Formula & Space group & Theory & Remark & Bulk elastic modulus [GPa] & measured \\
\hline
MgHgZn2Se2S2 & Cm & r2SCAN meta-GGA & - & 60 & - \\
trigonal Mo$_{3}$TaTi$_{2}$ & P3m1 & EAM (force field) & - & 181 & - \\
monoclinic TlKI$_{2}$ & C2/m & PET-OMAD-S (machine-learned potential) & - & 14 & - \\
monoclinic Zr$_{4}$Hf$_{4}$CN & C2/m & DFT (PBEsol) & - & 129 & - \\
orthorhombic Bi$_{3}$Sn$_{2}$Au$_{6}$Sb & Amm2 & r2SCAN meta-GGA & - & 78 & - \\
tetragonal AlIr$_{2}$HfSr & I$\bar{4}$m2 & DFT (PBEsol) & - & 125 & - \\
tetragonal Al$_{4}$NiSc$_{2}$Si$_{2}$ & I4/mmm & DFT (PBEsol) & - & 108 & - \\
NiPtSi4 & P4/mmm & r2SCAN meta-GGA & - & 159 & - \\
orthorhombic Pd$_{2}$Ni$_{2}$PtLa & Cmmm & r2SCAN meta-GGA & - & 155 & - \\
monoclinic Sn$_{6}$ZrHfS$_{16}$ & Cm & PET-MAD-S 1.6+D3(BJ) (machine-learned potential) & - & 37 & - \\
CaCuO2 & Cmmm & r2SCAN meta-GGA & - & 137 & CaCuO2 (P4/mmm): bulk modulus = 96 GPa \\
tetragonal BeMnSe$_{2}$ & P$\bar{4}$m2 & DFT (PBEsol) & - & 66 & - \\
monoclinic Hg$_{3}$CdGe$_{2}$Te$_{8}$ & C2 & PET-MAD-S 1.6 (machine-learned potential) & - & 24 & - \\
TaNbRu3Co3 & P-4m2 & MACE-MPA-0 (machine-learned potential) & - & 254 & - \\
cubic Ir$_{2}$FeMg & Fm$\bar{3}$m & r2SCAN meta-GGA & - & 210 & - \\
orthorhombic GaRhIr$_{5}$Mo & Pmmm & DFT (PBEsol) & - & 325 & - \\
tetragonal IrMn$_{2}$Hf$_{3}$ & P4/mmm & DFT (PBEsol) & - & 191 & - \\
trigonal SnIn$_{2}$Rh$_{2}$ & P$\bar{3}$m1 & DFT (PBEsol) & - & 137 & - \\
SnPbSb2O4Cl2 & Amm2 & MACE-MPA-0 (machine-learned potential) & - & 42 & - \\
SrAg$_{2}$TeS & Cmcm & PET-MAD-S 1.6+D3(BJ) (machine-learned potential) & - & 47 & - \\
tetragonal BiSr$_{4}$P$_{2}$ & I$\bar{4}$2d & HSE03 & - & 33 & - \\
orthorhombic PtNiCoCr & Pmmm & HSE06 hybrid DFT & doubtful & 136 & - \\
tetragonal SnZr$_{2}$ & I4/mcm & DFT (PBEsol) & - & 112 & - \\
orthorhombic CoCr$_{5}$ & Cmmm & MEAM (force field) & - & 188 & - \\